First-principles data

With r2SCANh, we obtain for intermetallic GdPt (#62) a spin moment of Gd of 7.08 μB. Measurements on NdVO4 (I41/amd) find an optical gap of 3.72 eV (zircon, single crystal, 298 K, UV-vis absorption). With HSE06+D3, we obtain for the neodymium vanadium oxide NdVO4 (#141) (remark: 4f levels left out) a calculated band gap of 4.63 eV. Calculations on the tungsten boride W5B21 (#176) with HSE06+D3 (remark: perhaps far from converged in the k-mesh) yield an isotropic shear modulus of 281 GPa, an isotropic Young's modulus of 650 GPa and an isotropic Poisson's ratio of 0.158. When Ca2MgSi2O7 (P-421m) is measured, the volume is 12.81 Å³/atom (diffraction). With AFQMC, we obtain for melilite-type Ca2MgSi2O7 (on the r2SCAN structure) (remark: in a supercell of 24 atoms, carried to the infinite crystal by the RPA) a volume of 12.7 Å³/atom. Experiment gives ZnSiP2 (I-42d) a = 5.4, c = 10.441 Å (chalcopyrite, 298 K). Calculations on chalcopyrite ZnSiP2 (I-42d) with BEEF-vdW yield a lattice constant a of 5.433 Å and a lattice constant c of 10.527 Å. Experiment gives YbP (Fm-3m) a = 5.551 Å (diffraction). Calculations on rock-salt YbP with optB88-vdW yield a lattice constant a of 5.611 Å. Experimentally, CdTeO3 (Pnma) has a = 7.458, b = 14.522, c = 11.046 Å (293 K, diffraction, on the paper's own axes). Calculations on beta-CdTeO3 with HSEsol yield a lattice constant a of 7.383 Å, a lattice constant b of 14.374 Å and a lattice constant c of 10.971 Å. Measurements on Ba4Ga4SnSe12 (P-421c) find a band gap of 2.16 eV (tetragonal). Calculations on the barium gallium tin selenide Ba4Ga4SnSe12 (#114) (on the r2SCAN+rVV10 structure) with an optimally tuned hybrid with spin-orbit coupling yield a calculated band gap of 2.96 eV. Calculations on post-perovskite CaIrO3 with optB86b-vdW yield an isotropic shear modulus of 76.1 GPa, an isotropic Young's modulus of 199 GPa, an isotropic Poisson's ratio of 0.306, an elastic constant C11 of 382 GPa, an elastic constant C12 of 104 GPa and an elastic constant C13 of 80.9 GPa. Calculations on the scandium silicide Sc5Si3 (#193) with GGA-PBEsol yield a volume of 19.1 Å³/atom. With HSE, we obtain for Rb2CO3 (#14) a lattice constant a of 5.902 Å, a lattice constant b of 10.055 Å, a lattice constant c of 7.620 Å and a cell angle β of 96.01 degrees. Experimentally, CdP4 (P21/c) has a band gap of 0.91 eV. With QSGW with the vertex, we obtain for the cadmium phosphide CdP4 (#14) (on the r2SCAN structure) a calculated least direct gap of 1.25 eV. With DFT-LDA, we obtain for the calcium aluminum oxide Ca12Al14O33 (#82) (remark: without LO-TO splitting) a top optical phonon of 937 cm-1. When HgF (I4/mmm) is measured, the volume is 18.25 Å³/atom (diffraction). With PBE+D3, we obtain for the mercury fluoride HgF (#139) a volume of 19.2 Å³/atom. Experiment gives Cs3Sb2I9 (P-3m1) a = 8.46, c = 10.398 Å (X-ray diffraction). With vdW-DF3-opt2, we obtain for Cs3Sb2I9 (#164) a lattice constant a of 8.351 Å and a lattice constant c of 10.333 Å. In experiments on Zr5Pb3 (P63/mcm), the volume is 23.04 Å³/atom (diffraction). Calculations on Zr5Pb3 (P63/mcm) with HSE yield a volume of 23.3 Å³/atom. Calculations on the dysprosium gallium oxide Dy3Ga5O12 (#230) with RPBE yield an electronic permittivity of 4.18. Calculations on the zinc indium sulfide Zn3In2S6 (#156) with BLYP yield an energy of formation of -0.67 eV/atom. With vdW-DF3-opt2, we obtain for Ba2GdInTe5 (Cmc21) (remark: in its own antiferromagnetic order) a net moment of 0.00 μB/atom. Calculations on Ba2EuSbO6 (Fm-3m) with HSE06, corrected for spin-orbit coupling yield an energy of formation of -2.56 eV/atom. Calculations on the cesium copper chloride Cs2CuCl4 (#62) with r²SCAN yield a cohesive energy of 3.14 eV per atom. Calculations on B1 SmTe (4f electrons in the valence) with PBE+U yield an elastic constant C33 of 81.5 GPa, an elastic constant C44 of 15.2 GPa and an elastic constant C66 of 15.2 GPa. In the lab, MnCO3 (R-3c) shows a bulk modulus of 114 GPa (rhodochrosite). Calculations on rhodochrosite (MnCO3) (R-3c) with optB86b-vdW, Reuss's bound, as under hydrostatic pressure yield a bulk modulus of 101 GPa. With r2SCAN+D3, we obtain for Pd (#225) a spin moment of Pd of 0.43 μB.